Simulation summary

compound & space group & case & method & remark & result & measured \\
\hline
Zr2Zn & I4/mmm & - & r2SCAN, from the optical spectrum & - & plasma energy of the free electrons 4.08 eV & - \\
Ba$_{2}$S$_{3}$ & I4$_{1}$md & - & DFT-r2SCAN & - & volume 29.2 Å³ per atom & - \\
SrAs$_{2}$S$_{4}$ & P1 & - & r2SCAN+rVV10 & - & volume 25.5 Å³ per atom & - \\
CuGaSeS & Pmm2 & - & DFT-HSE06 & - & calculated least direct gap 1.26 eV & CuGaSeS (I-42d): optical gap = 1.92 eV (temperature not clearly stated, probably 77 K, absorption) \\
Ta$_{2}$GeC & P6$_{3}$/mmc & - & Eliashberg theory (on r2SCAN's linear response, with PBEsol's spin-orbit correction) & - & Sommerfeld coefficient γ in r2SCAN, with any correction for spin-orbit coupling 3.59 mJ/(mol K²); superconducting temperature by anisotropic Eliashberg theory in r2SCAN, with any correction for spin-orbit coupling 0.3 K; electron-phonon coupling λ 0.38; superconducting temperature by isotropic Eliashberg theory 0.2 K; London penetration depth without defects in r2SCAN, with any correction for spin-orbit coupling 52 nm; coherence length without defects in r2SCAN, with any correction for spin-orbit coupling 2737 nm & - \\
AgCuCdSiSe$_{4}$ & I-4 & - & MPB, on r2SCAN with the gap of HSE06 & - & least pitch of two waveguides at 1550 nm 1434 nm & - \\
ZrSiO$_{3}$ & R-3 & temperature: 300 & DFT-PBEsol & - & lattice thermal conductivity along c at 300 K by the Boltzmann equation in PBEsol 7.17 W/(m K) & - \\
Tl5Hg2Te5 & C2/m & (20-1) surface & r2SCAN+rVV10 & - & surface energy 0.35 J/m² & - \\
Cd2ZnTe2S & Cmc21 & - & strained cells' levels (r2SCAN, without spin-orbit coupling) & - & electrons' deformation potential 5.7 eV & - \\
Ag$_{7}$Zr$_{6}$F$_{31}$ & R-3 & - & PBE0 & - & volume 12.8 Å³ per atom & volume = 12.61 Å³/atom (diffraction) \\
Mg$_{2}$ZnO$_{3}$ & P-3m1 & - & DFT-HSE06 & - & calculated band gap 4.85 eV & - \\
ScV$_{3}$O$_{9}$ & C2/c & - & r2SCAN+U with the gap of HSE06, with independent particles & - & film's extinction coefficient k at 193 nm 1.13; film's refractive index n at 193 nm 1.68 & - \\
In8As7P & F-43m & - & r2SCAN+rVV10 & - & bulk modulus 61 GPa & - \\
ZnInON & P3m1 & - & evGW0 from r2SCAN & - & least direct gap by evGW0 1.08 eV & - \\
Hf$_{5}$N$_{2}$ & C2/c & - & r2SCAN, for the best-conducting or the mean polarisation & above a zero of ε1 at 0.51 eV that is too damped to count & energy of the lowest plasmon for the best-conducting or the mean polarisation 16.94 eV & - \\
MgZn$_{2}$(AsO$_{4}$)$_{2}$ & P2$_{1}$/c & - & DFT-r2SCAN & - & shear modulus 33 GPa; Young's modulus 86 GPa & - \\